GGA-PBEsol run on Li2AuBi (F-43m) finished: lowest optical phonon at the zone centre (negative if imaginary) = 80.56 cm⁻¹
GGA-PBEsol run on NiRu2Ge2Si (P3m1, #156), at 3 GPa finished: density of states within about 0.2 eV of the Fermi level = 0.965 states/eV per atom
LDA run on TiW (Cmmm), -3% biaxial strain in the (001) plane finished: density of states within about 0.2 eV of the Fermi level = 1.424 states/eV per atom, mean Fermi velocity = 4.041 10⁵ m/s
GGA-PBEsol run on PtNi (R-3m, #166), +2.4% axial strain along [0001] at fixed cross-section finished: density of states within about 0.2 eV of the Fermi level = 1.510 states/eV per atom, mean Fermi velocity = 3.306 10⁵ m/s, spin polarisation near the Fermi level = -68.21 %, largest spin moment on one atom = 0.797 μB, energy relative to the unstrained cell = 9.168 meV/atom, uniaxial stress, positive in tension = 9.131 GPa; vs lab value: unstrained Ni0.5Pt0.5 (alloy, Fm-3m): ordered moment = 0.28 μB (for Ni, magnetic diffuse neutron scattering)
MS2 run on 2H-ZnS finished: volume = 20 Å³/atom; vs lab value: volume = 19.81 Å³/atom (diffraction)
MS2 run on Cu2Au (P-3m1, #164), uniaxial [0001] strain of -3% finished: volume = 14 Å³/atom
PET-OMAD-S (machine-learned potential) run on KMgAs (P4/nmm) finished: volume = 26 Å³/atom
PET-OMAD-S (machine-learned potential) run on MoW (Cmmm, #65), biaxial ε∥ = -1.5%, (010) plane finished: lowest optical phonon at the zone centre (negative if imaginary) = 166.1 cm⁻¹